First-principles data

elemental gallium-III by MACE-MPA-0 (machine-learned potential) → cell volume per atom 18.8 Å^3/atom; vs observed: Ga (Cmcm): volume 18.63 Å³/atom (220 K, diffraction)
AuNiPt4 (P4/mmm, #123) by DFT-r2SCAN → cell volume per atom 14.9 Å^3/atom
CaGa2Sn (P4/mmm, #123) by DFT-r2SCAN → cell volume per atom 22.2 Å^3/atom
Au4CdSe8Si2Zn (Pm, #6) by DFT-HSE06 → cell volume per atom 26.0 Å^3/atom
C2Si3 (Imm2, #44) by PET-OMat-S (machine-learned potential) → cell volume per atom 12.0 Å^3/atom
K2Cd2STe2 (C2/m) by DFT-PBEsol → cell volume per atom 32.5 Å^3/atom
CoHf3NbSb2Ti2 (Amm2, #38) by r2SCAN+rVV10 → cell volume per atom 18.9 Å^3/atom
CsUHfTe5 (Pmma) by DFT-PBEsol → cell volume per atom 33.0 Å^3/atom